tetragonal YScRuAg (P4mm, no. 99)
functional: r²SCAN
mean atomic volume: 19.9 Å³ per atom

tetragonal LiYF4 (P4/mmm, no. 123)
functional: r²SCAN
crystallographic density D_x: 3.949 g cm⁻³
mean nearest-neighbour (NN) spacing: 2.266 Å
cell length a: 3.734 Å
c lattice constant: 5.181 Å
average nearest-neighbor distance at the 8-coordinate Li site: 2.282 Å
measured: LiYF4 (tetragonal, I41/a): density = 3.99 g/cm³ (single crystal, undoped)

Zr6Si2P (P-62m)
functional: AM05
enthalpy of formation: -0.95 eV per atom

rhombohedral KLaO2 (R-3m, no. 166), at 5 GPa
functional: PET-MAD-S 1.6 (machine-learned potential)
mean atomic volume: 17.3 Å³ per atom
measured: KLaO2 (R-3m) at ambient pressure: volume = 18.49 Å³/atom (diffraction)

monoclinic WHf2S2Se4 (C2, no. 5)
functional: rVV10
enthalpy of formation: -0.99 eV per atom

CoIrPt4 (C2/m)
functional: GGA-PBEsol
net magnetic moment μ: 0.52 μB/atom

B4PAsSb2 (Pmm2), at 4 GPa
functional: HSE06
mean atomic volume: 14.7 Å³ per atom

CdMg3Se3Te (R3m)
functional: GGA-PBEsol
static dielectric constant: 8.3